* NiPt₂Zn₃Sn₃ (I-4m2): DFT (r2SCAN) volume 18.7 Å³ per atom
* LiCu₂Si₂ (I4/mmm): DFT (PBEsol) density 4.39 g/cc, DOS(EF) 0.34 per eV per atom
* AuIn (P6₃/mmc): DFT (r2SCAN) density 11.58 g/cc, energy relative to the most stable decomposition products -20 meV per atom, cohesive energy of the solid 3.19 eV atom⁻¹, DOS(EF) 0.41 per eV per atom
* Li₂Br₃O₂(ClO₂) (P1): r2SCAN, of the electrons alone double refraction 0.602, refr. index 1.806
* La₂NiGeP (P6₃/mmc): DFT (r2SCAN) (remark: the magnetic order is undecided) highest magnetic moment on any atom 0.25 μB, μ0M 0.04 T, magnitude of the spin polarization at the Fermi level 51 %, E(lowest non-FM order) − E(FM) 1 meV per magnetic atom
* geikielite (MgTiO3) (R-3): vdW-DF3-opt2 volume 10.3 Å³ per atom; vs measured: volume 10.25 Å³/atom (diffraction)
* K₂BeSnSb₂ (R3m): DFT (r2SCAN) formation enthalpy -0.39 eV atom⁻¹
* IBrCl (P-1): rev-vdW-DF2 density 3.92 g/cc, energy relative to the most stable decomposition products 41 meV per atom
* mercury(II) bromide iodide (HgIBr) (I2₁2₁2₁): hybrid DFT (HSE06) calculated lowest direct bandgap 2.49 eV; vs measured: HgIBr (alloy, Cmc21): band gap 2.7 eV (approximate absorption edge from UV-vis diffuse reflectance)
* K₂Cd₂SnP (P4/nmm): DFT (r2SCAN) density 4.35 g/cc, energy relative to the most stable decomposition products 37 meV per atom, cohesive energy of the solid 2.08 eV atom⁻¹, DOS(EF) 0.15 per eV per atom
* Th3Pa2SiBi3 (P63/mcm): r2SCAN+rVV10 net spin moment 0.23 Bohr magnetons per atom
* MgTa4H6 (R-3m): DFT (r2SCAN) volume 9.9 Å³ per atom
* dicalcium stannide (Ca₂Sn) (Pnma): r2SCAN+rVV10 density 3.51 g/cc, energy relative to the most stable decomposition products -65 meV per atom, cohesive energy of the solid 3.41 eV atom⁻¹; vs measured: density 3.47 g/cm³ (single crystal, 273 K)
* TiGeO₄ (P2₁2₁2): DFT (r2SCAN) optical permittivity ε_opt 5.57, min. optical phonon freq. (Γ point) 166 1/cm, max. Gamma-point phonon frequency (incl. LO/TO splitting) 819 1/cm
* La2SnS4 (I-42d): r2SCAN+rVV10 volume 23.8 Å³ per atom
* TlAuS (Pmma): r2SCAN+rVV10 calculated lowest direct bandgap 0.43 eV